Calculated properties

- Th5Pt4Cd (P4/m): r2SCAN volume 25.0 A^3/atom
- CaFeMo (P2<sub>1</sub>/m, no. 11): r2SCAN volume 20.4 A^3/atom
- CaH<sub>6</sub>Y<sub>2</sub> (Immm, no. 71): r2SCAN volume 12.1 A^3/atom
- Cu<sub>3</sub>LaSb<sub>2</sub> (P4/nmm, no. 129): r2SCAN+rVV10 volume 20.8 A^3/atom
- C<sub>2</sub>In<sub>4</sub>Ni (P-3, no. 147): r2SCAN volume 19.6 A^3/atom
- wurtzite AlAs (P6<sub>3</sub>mc, no. 186), treated as non-magnetic: r2SCAN+rVV10 volume 22.7 A^3/atom [measured: AlAs (F-43m): volume 22.67 Å³/atom (diffraction)]
- AlCr<sub>4</sub>S<sub>8</sub>Si (P2<sub>1</sub>, no. 4): r2SCAN+U volume 19.3 A^3/atom
- La4Zn5P (P2/m): r2SCAN volume 24.6 A^3/atom
- BaO<sub>2</sub>Zr (P4mm, no. 99): r2SCAN volume 19.9 A^3/atom
- GeSi2Te5 (P-1): r2SCAN+rVV10 volume 33.1 A^3/atom
- HfN<sub>2</sub>O<sub>7</sub> (Pbcn, no. 60): r2SCAN+rVV10 volume 11.8 A^3/atom
- AuI (P4<sub>2</sub>/ncm, no. 138): r2SCANh volume 35.2 A^3/atom [measured: volume 32.48 Å³/atom (diffraction)]
- Ba<sub>4</sub>O<sub>10</sub>Sc<sub>3</sub> (I4/mmm, no. 139): r2SCAN volume 15.4 A^3/atom
- Mo<sub>11</sub>P (P-3m1, no. 164): r2SCAN volume 15.2 A^3/atom
- Ca3FeO5 (P63/mmc): r2SCAN volume 12.8 A^3/atom
- NiCrO3 (R-3): r2SCAN volume 9.4 A^3/atom
- Cu<sub>3</sub>O<sub>5</sub>SbSr (C2/m, no. 12): r2SCAN volume 14.7 A^3/atom
- BFeNi (Fmmm, no. 69): r2SCAN volume 8.9 A^3/atom
- Ba2TiF6 (Pbca): r2SCAN+U volume 16.3 A^3/atom
- Sc<sub>3</sub>Se<sub>5</sub> (P-1, no. 2): r2SCAN+rVV10 volume 24.0 A^3/atom
- RbW4O12 (Im-3m): r2SCAN volume 13.3 A^3/atom
- AuGeNbO<sub>5</sub> (Cm, no. 8): r2SCAN volume 13.7 A^3/atom
- Cl<sub>3</sub>RbSc (Pnma, no. 62): HSEsol volume 26.5 A^3/atom
- HfNaO<sub>6</sub>RbTe (F-43m, no. 216): r2SCAN+rVV10 volume 12.7 A^3/atom